La2Ir4Sn3Sb (P-4m2) was studied in r²SCAN, where its volume equals 21.9 Å³ per atom. Within r²SCAN+rVV10, NaTlZnI4 (P21/m) is found to have a volume of 36.8 Å³ per atom. Pr2Re3B6 (C2/c) was studied in r²SCAN, where its volume equals 12.6 Å³ per atom. Experiment gives it a volume of 12.39 Å³/atom (diffraction). Within r²SCAN, Ca11GaP9 (Iba2) is found to have a volume of 22.8 Å³ per atom. LaCe3Se4 (Cmmm) was studied in r²SCAN+rVV10, where its volume equals 27.4 Å³ per atom. Ti2Pd2Au3 (C2/m) was studied in r²SCAN, where its volume equals 16.0 Å³ per atom. GdErH2Br4 (P-6m2) was studied in r²SCAN+rVV10, where its volume equals 22.0 Å³ per atom. CmHBr2 (P6_3/mmc) was studied in r²SCAN+rVV10, where its volume equals 23.1 Å³ per atom. Within r²SCAN, NbVWMo (F-43m) is found to have a volume of 15.6 Å³ per atom. Within r²SCAN+rVV10, BaPd2BiSb (P2_1/m) is found to have a volume of 25.0 Å³ per atom. AgUI6 (P-31m) was studied in r²SCAN+rVV10, where its volume equals 40.0 Å³ per atom. Within r²SCAN, Mn2Pd8Si (Immm) is found to have a volume of 15.1 Å³ per atom.